ordered WSe₁.₅Te₀.₅ (space group P3m1), +1.5% equibiaxial strain in (0001)
functional: r2SCAN+rVV10
unit-cell edge length a: 3.406 angstrom
lattice constant c: 13.33 angstrom
crystallographic density D_x: 9.077 g cm⁻³
average nearest-neighbor distance ⟨d_NN⟩: 2.577 angstrom
shortest Te–neighbor distance in the first coordination shell: 2.709 angstrom
maximum first-shell Te–neighbour separation r_max: 2.709 angstrom

CuAg₂C₃N₃S₃ (space group Cm), +2.4% equibiaxial strain in (001)
functional: DFT (r2SCAN)
unit-cell edge length a: 7.258 angstrom
b: 12.55 angstrom
lattice constant c: 6.031 angstrom
crystallographic density D_x: 2.947 g cm⁻³
average nearest-neighbor distance ⟨d_NN⟩: 1.523 angstrom
shortest S–neighbor distance in the first coordination shell: 1.659 angstrom

RbCu3TeSe (space group P3m1)
functional: hybrid DFT (HSE06)
unit-cell edge length a: 5.515 angstrom
lattice constant c: 7.125 angstrom
crystallographic density D_x: 4.271 g cm⁻³
average nearest-neighbor distance ⟨d_NN⟩: 2.543 angstrom
average distance from Cu to its 6 nearest neighbors: 2.634 angstrom

Ga₄AlBN₆ (space group R3), ε_[0001] = -1%, uniaxial
functional: DFT (r2SCAN)
unit-cell edge length a: 5.325 angstrom
lattice constant c: 14.81 angstrom
crystallographic density D_x: 5.489 g cm⁻³
average nearest-neighbor distance ⟨d_NN⟩: 1.777 angstrom
shortest B–neighbor distance in the first coordination shell: 1.643 angstrom
maximum first-shell B–neighbour separation r_max: 1.646 angstrom

CsRbS (space group R3̄m)
functional: DFT-PBEsol
unit-cell edge length a: 5.526 angstrom
lattice constant c: 27.33 angstrom
crystallographic density D_x: 3.453 g cm⁻³
average nearest-neighbor distance ⟨d_NN⟩: 3.332 angstrom

GeF₄ (space group I4̄3m)
functional: HSE06+D3
unit-cell edge length a: 5.476 angstrom
crystallographic density D_x: 3.006 g cm⁻³
average nearest-neighbor distance ⟨d_NN⟩: 1.690 angstrom
shortest Ge–neighbor distance in the first coordination shell: 1.690 angstrom
maximum first-shell Ge–neighbour separation r_max: 1.690 angstrom
observed: a = 5.485 Å (diffraction), density 3.148 g/cm³ (solid)

ordered AlP₀.₅Sb₀.₅ (space group Pmc2₁), -0.5% equibiaxial strain in (001)
functional: DFT (r2SCAN)
unit-cell edge length a: 4.080 angstrom
b: 7.080 angstrom
lattice constant c: 6.768 angstrom
crystallographic density D_x: 3.511 g cm⁻³
average nearest-neighbor distance ⟨d_NN⟩: 2.445 angstrom
shortest Al–neighbor distance in the first coordination shell: 2.373 angstrom

ordered Mg₀.₅Cd₀.₅Cl (space group C2/m)
functional: hybrid DFT (HSE06)
unit-cell edge length a: 6.274 angstrom
b: 3.622 angstrom
lattice constant c: 10.87 angstrom
crystallographic density D_x: 2.844 g cm⁻³
average nearest-neighbor distance ⟨d_NN⟩: 2.781 angstrom
average distance from Cd to its 12 nearest neighbors: 4.052 angstrom

MgCdZn₂Te₄ (space group I4̄2m)
functional: DFT (r2SCAN)
unit-cell edge length a: 6.281 angstrom
lattice constant c: 12.75 angstrom
crystallographic density D_x: 5.134 g cm⁻³
average nearest-neighbor distance ⟨d_NN⟩: 2.702 angstrom
average distance from Te to its 4 nearest neighbors: 2.735 angstrom

AlGaSnI₆ (space group R3)
functional: r2SCAN+D3(BJ)
unit-cell edge length a: 7.389 angstrom
lattice constant c: 23.41 angstrom
crystallographic density D_x: 4.398 g cm⁻³
average nearest-neighbor distance ⟨d_NN⟩: 2.628 angstrom
shortest I–neighbor distance in the first coordination shell: 2.559 angstrom
maximum first-shell I–neighbour separation r_max: 2.664 angstrom

TaTiW₈ (space group P1̄)
functional: DFT (r2SCAN)
unit-cell edge length a: 5.269 angstrom
b: 5.270 angstrom
lattice constant c: 6.906 angstrom
crystallographic density D_x: 17.60 g cm⁻³
average nearest-neighbor distance ⟨d_NN⟩: 2.733 angstrom

BaAgP (space group P6₃/mmc)
functional: DFT (r2SCAN)
unit-cell edge length a: 4.502 angstrom
lattice constant c: 8.947 angstrom
crystallographic density D_x: 5.841 g cm⁻³
average nearest-neighbor distance ⟨d_NN⟩: 2.876 angstrom
observed: a = 4.496 Å (X-ray diffraction)